Computed values

MACE-MPA-0 (machine-learned potential) run on orthorhombic HfZr2N (Cmc2_1) (remark: without LO-TO splitting) finished: maximum zone-center phonon frequency (no LO-TO splitting) = 475 cm^-1
PBEsol run on monoclinic CaP4 (010) (P2_1/c), 7.7-Å-thick slab finished: calculated minimum direct band gap = 0.834 eV
HSE12s run on W2IrPt (P4/mmm), (110) surface, 9.6 Å film finished: work function φ = 4.8 eV
PBEsol run on monoclinic Co5Pt2 (001) (C2/m), 11.4-Å-thick slab finished: magnetic moment per atom = 1.4 μB per atom
PBEsol run on tetragonal MoIrCo2 (P4/mmm), Rh_Ir, substituted fraction x = 1/8 finished: unit-cell parameter a = 3.684 Å, cell length c = 3.609 Å, average nearest-neighbor distance at the 12-coordinate dopant site = 2.587 Å, atomic volume change ΔΩ/Ω0 = -0.168 %
r²SCAN run on rhombohedral Hf2Ti2VN5 (R-3m), v_V (q = 0), 40-site supercell finished: average nearest-neighbor outward relaxation at the defect site = 0.060 Å, greatest distance moved by any host atom = 0.104 Å
r2SCAN+D3(BJ) run on tetragonal Ca4In2O (001) (I4_1/amd), 13.7-Å-thick slab finished: near-Fermi-level density of states (DOS, window half-width ≈ 0.2 eV) = 0.677 states/eV per atom
HSE06 run on tetragonal TiPtAu (100) (P4/nmm), 10.1-Å-thick slab finished: near-Fermi-level density of states (DOS, window half-width ≈ 0.2 eV) = 0.490 states/eV per atom
LDA run on orthorhombic MoSi3C4 (Fmm2) finished: near-Fermi-level density of states (DOS, window half-width ≈ 0.4 eV) = 0.539 states/eV per atom, largest local magnetic moment (spin contribution) = 0.000 μB
LDA run on NbAsSe5, two-dimensional crystal (remark: doubtful: the k-mesh, or the interpolation on it, may be too coarse) finished: work function φ = 5.0 eV
r2SCAN+rVV10 run on CoPt (R3m), (11-20) surface, 6.7 Å film finished: magnetic moment per atom = 1.2 μB per atom
PBEsol run on monoclinic NiCu (001) (C2/m), 15.4-Å-thick slab (remark: doubtful) finished: spin polarization near EF = -4.13 %
RS-DDH run on YBiO3 (R3c), Si substituting for Bi, 1 in 6 finished: calculated largest spacing between adjacent energy levels near the Fermi level = 2.969 eV, calculated energy gap between occupied and unoccupied states = 2.969 eV, net μ_spin per cell = 1 μB, largest local magnetic moment (spin contribution) = 0.287 μB [lab value: YBiO3 (defective fluorite-type cubic, Fm-3m): smallest direct gap 3.6 eV (film, spectroscopic ellipsometry and optical transmission)]
PBEsol run on tetragonal Ta8Au (110) (I4/mmm), 13.6-Å-thick slab finished: near-Fermi-level density of states (DOS, window half-width ≈ 0.2 eV) = 0.960 states/eV per atom
r²SCAN run on aureolin (K3CoN6O12), O_i (q = 0), 44-site supercell finished: greatest distance moved by any host atom = 1.174 Å
SG4 run on tetragonal Nb3Au2 (I4/mmm), Sn_Au, substituted fraction x = 1/10 finished: substitution energy = 0.1 eV
HSE12s run on monoclinic TaNb5As2P4 (Cm) finished: near-Fermi-level density of states (DOS, window half-width ≈ 0.4 eV) = 0.160 states/eV per atom
MS-PBEl run on cubic SrCaScCuO6 (F-43m) finished: volume per atom = 12 Å3/atom
PBEsol+DMFT run on MnFe7 (Cmmm), (010) surface, 3.9 Å film finished: calculated electronic band gap = 0.0 eV
PBEsol run on Rh2Ni3 (R-3m), (10-11) surface, 4.5 Å film finished: surface energy per unit area = 2.6 J m⁻²
r2SCAN+D3(BJ) run on monoclinic CuF3 (C2/m) finished: magnetic moment per atom = 0.5 μB per atom
r2SCAN+rVV10 run on cubic AgCuSn (F-43m), In_Ag, substituted fraction x = 1/8 finished: substitution energy = -0.5 eV
r²SCAN run on Pt3Ni, (100) film, about 8 Å thick, with W for the outermost Ni (remark: doubtful: a missing or small moment may come from starting with too little spin, or none) finished: near-Fermi-level density of states (DOS, window half-width ≈ 0.2 eV) = 1.025 states/eV per atom
r²SCAN run on In7AlAs3Sb5 (P3m1), neutral Sb vacancy (site 5 of 5), 48-atom cell, from the pure elements (remark: doubtful) finished: ΔEf = 2.4 eV
AM05 run on rhombohedral Ti4WAl2C3 (R3m) finished: near-Fermi-level density of states (DOS, window half-width ≈ 0.4 eV) = 0.353 states/eV per atom
HSE06 run on TaNb3O8 (Immm), (001) surface, 3.5 Å film (remark: doubtful: it includes the strain energy of another functional's geometry) finished: surface energy per unit area = 1.3 J m⁻²
r²SCAN run on tetragonal Mg4AlSn (101) (P4/mmm), 3.9-Å-thick slab finished: surface energy per unit area = 0.6 J m⁻²
PET-OMat-S+D3(BJ) (machine-learned potential) run on monoclinic Zn3Cd2HgTe6 (Cm) finished: formation energy per atom = -0.3 eV per atom
HISS run on orthorhombic SrCuO2, Pd_Cu, substituted fraction x = 1/8 finished: near-Fermi-level density of states (DOS, window half-width ≈ 0.4 eV) = 0.128 states/eV per atom
HISS+SOC run on monoclinic InGa4P4As (010) (Cm), 5.9-Å-thick slab finished: calculated electronic band gap = 1.3 eV
HLE16 run on O1-NiO2, In_Ni, substituted fraction x = 1/9 (remark: doubtful) finished: net μ_spin per cell = 0.002 μB, largest local magnetic moment (spin contribution) = 0.002 μB
r²SCAN run on tetragonal Ti2VAu (P4_2/mmc) finished: unit-cell parameter a = 5.004 Å, cell length c = 4.982 Å